Computed values

[MACE-MPA-0 (machine-learned potential)] B6N5P (Cm) (remark: without LO-TO splitting): highest zone-center phonon = 956 cm⁻¹
[PET-OMat-S (machine-learned potential)] GeNBr, freestanding sheet, at the lattice parameters of TiNBr (remark: without LO-TO splitting): highest zone-center phonon = 713 cm⁻¹
[PET-OMat-S (machine-learned potential)] Ti3ZrSi4 (Pm) (remark: without LO-TO splitting): highest zone-center phonon = 427 cm⁻¹
[DFT-PBEsol] Hg2CdS3 (P3m1) (remark: without LO-TO splitting): highest zone-center phonon = 284 cm⁻¹
[DFT-PBEsol] MnNi3 (Pm-3m), at the lattice parameters of Be3Mn (remark: without LO-TO splitting): highest zone-center phonon = 467 cm⁻¹
[SevenNet-0 (machine-learned potential)] NbAlO4 (P2_1/c) (remark: without LO-TO splitting): highest zone-center phonon = 759 cm⁻¹
[DFT-PBE] half-Heusler CoTiSb, -2.4% isotropic strain within the (111) plane (remark: without LO-TO splitting): highest zone-center phonon = 270 cm⁻¹; vs experiment: unstrained CoTiSb (half-Heusler, F-43m): highest zone-centre phonon 264 cm⁻¹ (300 K, Raman spectroscopy)
[DFT-PBE] NiFeO2 (P4/mmm) (remark: without LO-TO splitting): highest zone-center phonon = 405 cm⁻¹
[DFT (r2SCAN)] anti-K2NiF4-type Ca4Sb2O, (001) in-plane biaxial strain of -3%, no out-of-plane cell relaxation (remark: without LO-TO splitting): highest zone-center phonon = 424 cm⁻¹
[DFT-PBE] PtHfSi (F-43m) (remark: without LO-TO splitting): highest zone-center phonon = 252 cm⁻¹
[DFT-PBE] AuCu3-type In3Sc (remark: without LO-TO splitting): highest zone-center phonon = 178 cm⁻¹
[PET-MAD-S 1.6 (machine-learned potential)] SnSiGe2O8 (P2/m), under +1.12% shear between [001] and [010] (remark: without LO-TO splitting): highest zone-center phonon = 872 cm⁻¹